{"formula": "ordered In0.5Al0.5P", "sg": "P-4m2, No. 115", "xc": "PBEsol", "volume [Å³/atom]": 23}
{"formula": "ordered Mg0.5Zn0.5O", "sg": "P-4m2, No. 115", "case": "biaxial ε∥ = -0.8%, (100) plane", "xc": "r2SCAN", "electron effective mass [m_e]": 0.30}
{"formula": "WNb", "sg": "Pm-3m", "xc": "r2SCAN", "density of states within about 0.2 eV of the Fermi level [states/eV per atom]": 0.611}
{"formula": "WVC", "sg": "Pmn2_1, No. 31", "xc": "r2SCAN", "volume [Å³/atom]": 12}
{"formula": "CaSi2", "sg": "I4/mmm", "xc": "PBEsol", "remark": "doubtful: the cell is unstable against strain in DFT", "elastic constant C11 [GPa]": 63.91, "elastic constant C12 [GPa]": 30.19, "elastic constant C13 [GPa]": -3.02, "elastic constant C33 [GPa]": 189.1, "elastic constant C44 [GPa]": -34.40}
{"formula": "ZrRuPtSi2", "sg": "I-4m2", "case": "on the lattice of ZrRuNiSi2", "xc": "PBEsol", "calculated band gap [eV]": 0.0}
{"formula": "GaBP2", "sg": "P3m1", "xc": "MS2", "electron effective mass [m_e]": 0.32}
{"formula": "low-temperature Ir2LaSi2", "xc": "PBE", "formation energy [eV/atom]": -1.0}
{"formula": "fluorite CdF2", "sg": "Fm-3m, No. 225", "case": "pressure: 12 GPa", "xc": "PBEsol", "lowest optical phonon at the zone centre (negative if imaginary) [cm⁻¹]": 283.1, "mean lattice thermal conductivity at 300 K [W/(m K)]": 11.36, "mean lattice thermal conductivity at 300 K with a single isotope of each element [W/(m K)]": 11.47, "expt.": "CdF2 (Fm-3m) at ambient pressure: thermal conductivity 4.4 W/(m K) (300 K, steady-state longitudinal heat flow)"}
{"formula": "ZrNbN2", "sg": "P4/nmm, No. 129", "case": "at the lattice parameters of HfZrN2", "xc": "PBE", "density of states within about 0.2 eV of the Fermi level [states/eV per atom]": 0.387}
{"formula": "D022 Al3Ta", "xc": "PET-OMAD-S (machine-learned potential)", "volume [Å³/atom]": 16, "expt.": "volume 15.75 Å³/atom (293 K, diffraction)"}
{"formula": "Nb2TiCN2", "sg": "P-6m2, No. 187", "xc": "PBEsol", "resistivity times mean free path, ρλ (in the basal plane) [10⁻¹⁶ Ω m²]": 8.198, "resistivity times mean free path, ρλ (along c) [10⁻¹⁶ Ω m²]": 12.43, "Poisson's ratio (Hill average)": 0.263, "longitudinal speed of sound in a polycrystal [km/s]": 8.504, "transverse speed of sound in a polycrystal [km/s]": 4.825, "elastic Debye temperature [K]": 729.3}
{"formula": "ordered AlP0.5As0.5", "sg": "P3m1, No. 156", "case": "biaxial ε∥ = +1.2%, (11-20) plane", "xc": "PBEsol", "lowest optical phonon at the zone centre (negative if imaginary) [cm⁻¹]": 85.11, "mean lattice thermal conductivity at 300 K [W/(m K)]": 44.52, "lattice thermal conductivity across the c axis at 300 K [W/(m K)]": 49.58, "lattice thermal conductivity along the c axis at 300 K [W/(m K)]": 34.41, "mean lattice thermal conductivity at 300 K with a single isotope of each element [W/(m K)]": 44.52}
{"formula": "Ge2Si", "sg": "I4_1/amd, No. 141", "case": "+3% (001) biaxial strain, out-of-plane dimension fixed", "xc": "HSE06@PBE", "calculated smallest direct gap [eV]": 0.708}
{"formula": "Al2InP2As", "sg": "I-4m2, No. 119", "xc": "revPBE", "hole mass (harmonic mean over directions) [m_e]": 0.259}
{"formula": "LiPd2Sn", "sg": "Fm-3m", "xc": "optB88-vdW", "volume [Å³/atom]": 16, "expt.": "volume 15.36 Å³/atom (diffraction)"}
{"formula": "NiAs-type SnCu", "sg": "P63/mmc", "xc": "PW91", "density of states within about 0.2 eV of the Fermi level [states/eV per atom]": 0.339, "mean Fermi velocity [10⁵ m/s]": 11.71}
{"formula": "AlCuWTi", "sg": "F-43m, No. 216", "xc": "optB88-vdW", "density of states within about 0.2 eV of the Fermi level [states/eV per atom]": 0.882, "mean Fermi velocity [10⁵ m/s]": 2.038}
{"formula": "BN", "sg": "P-6m2, No. 187", "case": "-3% (0001) biaxial strain, out-of-plane dimension fixed", "xc": "HSE06@PBE", "calculated band gap [eV]": 5.8, "expt.": "unstrained BN (P-6m2): optical gap 6.04 eV (deep-UV cryogenic micro-photoluminescence of the exciton)"}
{"formula": "Al2BaSi2", "sg": "I4/mmm, No. 139", "xc": "r2SCAN", "density of states within about 0.2 eV of the Fermi level [states/eV per atom]": 0.220}
{"formula": "InBN2", "sg": "P-4m2", "case": "-3% biaxial strain in the (001) plane, other dimensions held", "xc": "PBEsol", "lowest optical phonon at the zone centre (negative if imaginary) [cm⁻¹]": 244.6}
{"formula": "Sn2SiO4", "sg": "Fd-3m, No. 227", "xc": "PBEsol", "density [g/cm³]": 5.693, "mean distance to the nearest neighbour [Å]": 1.900, "lattice constant a [Å]": 9.161, "mean distance from the Sn site to its 6 nearest neighbours [Å]": 2.488}
{"formula": "Al2GaScN4", "sg": "P-42m, No. 111", "case": "biaxial ε∥ = +2.4%, (001) plane", "xc": "PW91", "lowest optical phonon at the zone centre (negative if imaginary) [cm⁻¹]": 201.2}
{"formula": "AlInN2", "sg": "R-3m", "xc": "PBEsol", "shear modulus (Hill average) [GPa]": 134.7, "Young's modulus (Hill average) [GPa]": 334.2, "elastic constant C11 [GPa]": 411.4, "elastic constant C12 [GPa]": 133.4, "elastic constant C13 [GPa]": 93.29}
{"formula": "3C-SiC", "sg": "F-43m", "case": "-1% uniaxial strain along [001]", "xc": "mBJ", "electron effective mass [m_e]": 0.33, "expt.": "unstrained SiC (zincblende, F-43m): electron mass 0.31 m_e"}
{"formula": "NiHf2", "sg": "I4/mcm, No. 140", "xc": "PBEsol", "density of states within about 0.2 eV of the Fermi level [states/eV per atom]": 0.976, "Drude plasma energy (mean over directions) [eV]": 2.316, "Drude plasma energy (in the basal plane) [eV]": 2.265, "Drude plasma energy (along c) [eV]": 2.414, "resistivity times mean free path, ρλ (mean over directions) [10⁻¹⁶ Ω m²]": 19.89, "resistivity times mean free path, ρλ (in the basal plane) [10⁻¹⁶ Ω m²]": 20.18}
{"formula": "Mg2CaAs2", "sg": "P-3m1, No. 164", "xc": "GW (G₀W₀@LDA)", "calculated band gap [eV]": 1.9}
{"formula": "ordered Al0.25In0.75P", "sg": "P-43m, No. 215", "xc": "PBEsol", "bulk modulus [GPa]": 72}
{"formula": "Ta2ZrC3", "sg": "P-3m1, No. 164", "xc": "LDA", "density of states within about 0.2 eV of the Fermi level [states/eV per atom]": 0.295}
{"formula": "rock salt PbS", "case": "biaxial ε∥ = -1.5%, (111) plane", "xc": "PBEsol", "energy relative to the unstrained cell [meV/atom]": 3.125, "mean in-plane stress, positive in tension [GPa]": -1.278}
{"formula": "AgCu3I4", "sg": "P-43m, No. 215", "xc": "PBE", "volume [Å³/atom]": 30}
{"formula": "Ir", "case": "pressure: 12 GPa", "xc": "PBE", "volume [Å³/atom]": 14, "expt.": "Ir (Fm-3m) at ambient pressure: volume 14.15 Å³/atom (diffraction)"}